{"compound": "ZnSnAs2", "space_group": "P3m1", "system": "neutral Sn vacancy, 36-atom cell", "method": "LDA", "remark": "doubtful", "net spin moment of the cell [μB]": 0.472, "largest spin moment on one atom [μB]": 0.331}
{"compound": "rock-salt PbS", "system": "(110) surface plane, 8.3 Å thin film", "method": "PBEsol", "electron affinity [eV]": 3.38, "measured": "PbS (Fm-3m): electron affinity 4.6 eV (300 K)"}
{"compound": "ordered GeTe0.5Se0.5", "system": "2D sheet", "method": "LDA", "calculated band gap [eV]": 0.93}
{"compound": "alpha-cristobalite-like CO2", "method": "r²SCAN+D3(BJ)", "volume [Å³/atom]": 7.4, "measured": "CO2 (Pa-3): volume 14.82 Å³/atom (150 K, diffraction)"}
{"compound": "WZ AlAs", "system": "(10-10) surface plane, 10.5 Å thin film", "method": "PBE", "electron affinity [eV]": 3.77, "measured": "AlAs (zincblende, F-43m): electron affinity 3.5 eV (298 K)"}
{"compound": "AgIn", "space_group": "Pm, no. 6", "method": "r2SCAN", "energy of formation [eV/atom]": -0.01}
{"compound": "Na3BSe2S", "space_group": "Cc, no. 9", "method": "PBEsol", "volume [Å³/atom]": 22.4}
{"compound": "BaAg2SnS4", "space_group": "I222, no. 23", "system": "(001) surface plane, 12.5 Å thin film", "method": "HSE06@PBE", "ionization energy [eV]": 5.71}
{"compound": "LiMnAs", "space_group": "P4/nmm, no. 129", "system": "neutral antisite arsenic on the manganese sublattice (AsMn), supercell of 24 atoms", "method": "PBEsol", "mean outward shift of the defect site's first shell of neighbours [Å]": 0.210, "largest shift of a host atom [Å]": 0.213}
{"compound": "GaBPAs", "space_group": "P3m1", "method": "PBEsol", "density of states within about 0.4 eV of the Fermi level [states/eV per atom]": 0.129}
{"compound": "rock-salt ScN", "space_group": "Fm-3m, no. 225", "system": "(001) surface plane, 11.3 Å thin film", "method": "PBE", "electron affinity [eV]": 3.52}
{"compound": "ordered In1.5Al0.5O3", "space_group": "R3, no. 146", "system": "neutral aluminum vacancy (VAl), supercell of 40 atoms", "method": "PBE", "net spin moment of the cell [μB]": 3, "largest spin moment on one atom [μB]": 0.314}
{"compound": "Mg4SnGeSi2N8", "space_group": "P1, no. 1", "system": "gallium-for-silicon substitution (GaSi) (site 1 of 2), 1 of 4 replaced", "method": "r2SCAN", "lattice constant a [Å]": 5.149, "lattice constant b [Å]": 5.558, "lattice constant c [Å]": 6.634, "mean distance from the doped site to its 4 nearest neighbours [Å]": 1.932, "change in volume per atom [%]": 1.850}
{"compound": "antifluorite K2Se", "space_group": "Fm-3m", "system": "(111) surface, 12.9 Å film", "method": "PBE", "remark": "doubtful: it includes the strain energy of another functional's geometry", "surface energy [J/m2]": 0.12}
{"compound": "ordered Sn0.5Ge0.5S2", "space_group": "P2/m, no. 10", "method": "LDA", "calculated band gap [eV]": 0.66}
{"compound": "AlYO3", "space_group": "P3m1", "system": "(11-20) surface, 6.6 Å film", "method": "HSE06@PBE", "ionization energy [eV]": 6.45}
{"compound": "Hf2CN", "space_group": "P-1, no. 2", "system": "molybdenum-for-hafnium substitution (MoHf) (next to 2 C and 4 N), 1 of 16 replaced", "method": "r2SCAN", "density of states within about 0.4 eV of the Fermi level [states/eV per atom]": 0.198}
{"compound": "TaSe2", "space_group": "P63/mmc", "system": "sheet, 2 layers", "method": "PBE+D3(BJ)", "density of states within about 0.2 eV of the Fermi level [states/eV per atom]": 0.780}
{"compound": "NbWS4", "space_group": "P-6m2, no. 187", "system": "phosphorus-for-sulfur substitution (PS) (next to 3 W), 6.25% P substitution", "method": "PBE+D3(BJ)", "remark": "doubtful", "density of states within about 0.4 eV of the Fermi level [states/eV per atom]": 0.468}
{"compound": "SrSnPb2", "space_group": "P4/mmm", "method": "PBEsol", "remark": "doubtful: it includes the strain energy of another functional's geometry", "energy of mixing from SrPb3 and SrSn3 in the Pm-3m structure [meV/atom]": 5.238}
{"compound": "AgAl", "space_group": "P-6m2", "system": "(11-20) surface, 8.8 Å film", "method": "WC", "work function [eV]": 3.96}
{"compound": "corundum-type In2O3", "space_group": "R-3c, no. 167", "system": "(0001) surface plane, 9.7 Å thin film", "method": "r2SCAN", "electron affinity [eV]": 4.86, "measured": "In2O3 (Ia-3): electron affinity 4.5 eV"}
{"compound": "BiAsO4", "space_group": "I41/a, no. 88", "system": "(001) surface plane, 8.9 Å thin film", "method": "PBE", "ionization energy [eV]": 7.28}
{"compound": "WSSe", "space_group": "R3m, no. 160", "system": "2D sheet, 4-layer stack", "method": "PBE+D3(BJ)", "remark": "doubtful", "work function [eV]": 5.57}